Simulation summary

We ran HSE06@PBE on rutile SnO2 (space group P42/mnm) (-1% biaxial strain in the (001) plane) and found that its calculated band gap is 2.45 eV. In experiments on unstrained SnO2 (P42/mnm), the band gap is 3.6 eV (bulk).
We ran LDA on strontium digallide (SrGa$_{2}$) (space group P6/mmm) (uniaxially strained by +1.6% along [1-100]) and found that its volume is 24.3 Å³ per atom.
When Ba$_{2}$ZrMoO$_{6}$ (space group Fm-3m) (uniaxially strained by -1.2% along [111]) is calculated with PBEsol, the volume is 13.8 Å³ per atom.
When scandium aluminate (ScAlO$_{3}$) (space group R3m) is calculated with PBEsol, the hole mass (harmonic mean over directions) is 0.866 m_e.
We ran r2SCAN on NiSi2 (space group Fm-3m) (+3% biaxial strain in the (111) plane, other dimensions held) and found that its density of states at the Fermi level is 0.283 states/eV per atom, its mean Fermi velocity is 6.851 10⁵ m/s, its energy relative to the unstrained cell is 26.10 meV/atom and its mean in-plane stress, positive in tension is 9.745 GPa.
When Sr2Fe2OS2F2 (space group I4/mmm) (+2% uniaxial strain along [100], other dimensions held) is calculated with PBE, the density of states within about 0.2 eV of the Fermi level is 0.373 states/eV per atom, the largest spin moment on one atom is 3.454 μB, the energy relative to the unstrained cell is 2.204 meV/atom and the uniaxial stress, positive in tension is 2.594 GPa. As measured, Sr2Fe2OS2F2 (I4/mmm) has an ordered moment of 3.3 μB (for Fe, give or take 0.1, taking the structure to be a non-collinear two-k one, at 12 to 20 K, by neutron diffraction, on a powder).
We ran PBEsol on Ge2Bi2Te5 (space group Cm) (-1% uniaxial strain along [010]) and found that its volume is 31.1 Å³ per atom.
We ran GW (G0W0 from PBE) on ZrO2 (space group P42/nmc) (at 3 GPa) and found that its calculated band gap is 5.55 eV. As measured, ZrO2 (tetragonal, P42/nmc) at ambient pressure has a band gap of 5.8 eV.
We ran B3LYP on titanium dioxide (TiO$_{2}$) (space group P4$_{2}$/mnm) (in the SnO$_{2}$ lattice) and found that its calculated smallest direct gap is 3.215 eV. In experiments on unstrained TiO2 (rutile, P42/mnm), the smallest direct gap is 3.2 eV.
We ran CHGNet 0.3.0+D3(BJ) (machine-learned potential) on Sc2InN3 (space group P-3m1) and found that its volume is 11.6 Å³ per atom.
When Bi$_{2}$RuFeO$_{6}$ (space group P4/mmm) is calculated with r2SCAN, the density of states within about 0.2 eV of the Fermi level is 0.239 states/eV per atom, the spin polarisation near the Fermi level is -58.69 % and the largest spin moment on one atom is 3.983 μB.
When 2H-gallium phosphide (ε = +2.4% along [11-20], all other strain components zero) is calculated with PBE, the lowest optical phonon at the zone centre (negative if imaginary) is 77.22 cm⁻¹.
We ran PET-MAD-S 1.6 (machine-learned potential) on PbSn$_{4}$Se$_{5}$ (space group I4/mmm) ((001) plane strained biaxially by -1.6%) and found that its volume is 27.1 Å³ per atom.
When MnCoAgGe (space group F-43m) is calculated with AM05, the density of states within about 0.2 eV of the Fermi level is 0.815 states/eV per atom, the mean Fermi velocity is 3.456 10⁵ m/s, the spin polarisation near the Fermi level is -27.97 % and the largest spin moment on one atom is 3.388 μB.
We ran PBE+D3(BJ) on platinum diarsenide (PtAs$_{2}$) (space group P-3m1) (initial symmetry C2/m) and found that its density of states within about 0.4 eV of the Fermi level is 0.435 states/eV per atom and its energy relative to the pyrite structure is 334.9 meV/atom.
We ran MACE-MPA-0 (machine-learned potential) on MnP-type iron monophosphide (space group Pnma) and found that its volume is 10.6 Å³ per atom. When FeP (Pnma) is measured, the volume is 11.80 Å³/atom (diffraction).